Simulation summary

- Ti2V4MoWSi4 in Cm: r2SCAN meta-GGA volume 13.9 Å³/atom
- Pb4SeTeS2 in No. 65: r2SCAN meta-GGA volume 29.5 Å³/atom
- Nb5VCr2 in No. 5: PET-OMat-S (machine-learned potential) volume 16.1 Å³/atom
- AgBi2F8 in C2/m: SevenNet-0 (machine-learned potential) volume 14.6 Å³/atom
- YTiO3 in R3c: MS1 volume 12.1 Å³/atom; vs expt.: YTiO3 (Pnma): volume = 11.47 Å³/atom (127 K, diffraction)
- MgCu2SiS2Te2 in No. 42: MACE-MPA-0 (machine-learned potential) volume 23.4 Å³/atom
- AuCu5 in P-62m: PET-MAD-S 1.6 (machine-learned potential) volume 12.6 Å³/atom
- Zr5RuFe4 in No. 123: r2SCAN meta-GGA (remark: doubtful) volume 16.8 Å³/atom
- RaAs2O6 in No. 162: DFT (PBEsol) volume 14.0 Å³/atom
- YTaN2O in No. 26: r2SCAN meta-GGA volume 13.0 Å³/atom
- Sn2GeSi in No. 11: PET-OMAD-S (machine-learned potential) volume 27.7 Å³/atom
- MgAg4Al2 in No. 166: r2SCAN meta-GGA volume 17.7 Å³/atom